compound  symmetry  case  theory  volume [Å^3/atom]  experiment
Cd2MnO4  Pbam  -  r²SCAN+U  11  -
GeSi2Se6  Fdd2  -  r²SCAN+rVV10  26  -
Ag3ScZrTe5  P21/m  -  r²SCAN+rVV10  26  -
TiGe2N4  P-3m1  no spin  r2SCAN  11  -
Y3GeTaCl5  P21/m  -  r²SCAN+rVV10  25  -
TlZr2O2  I4/mmm  -  r2SCAN  16  -
Mg2CrO4  Pbcm  -  r2SCAN  10  -
Nb3TcO10  I4/mmm  -  r2SCAN  14  -
Ti3NbO8  P2/m  -  r2SCAN  11  -
Y2TiN2  Cmm2  -  r2SCAN  16  -
Fe7B3  P63mc  -  PBEsol  9  -
Ca2Ag2SiO5  Ama2  -  r2SCAN  15  -
Mo3Ag2Si5  P4/nmm  -  r2SCAN  14  -
LaYMgO4  P4122  -  r2SCAN  16  -
CaBi2SiO6  P42/mcm  -  r2SCAN  16  -
FeO  P42/mmc  -  r²SCAN+U  12  FeO (R-3m): volume = 10.04 Å³/atom (12 K, diffraction)
GaCrGeS5  P-1  -  r²SCAN+rVV10  20  -
ScGaTiO5  P21/c  -  r²SCAN+U  10  -
GaCrMoTe4  R3m  -  r2SCAN  26  -
Zr3Ti2Fe2Pd4Sn5  P42/nmc  -  r2SCAN  20  -
Tl2Bi2Te  R-3m  -  r2SCAN  37  -
Mn6P2Te3  Cmme  -  r²SCAN+rVV10  23  -
hexagonal LiI  -  -  r2SCAN  33  LiI (Fm-3m): volume = 27.00 Å³/atom (diffraction)
BaHgICl  P4/nmm  -  r2SCAN  39  -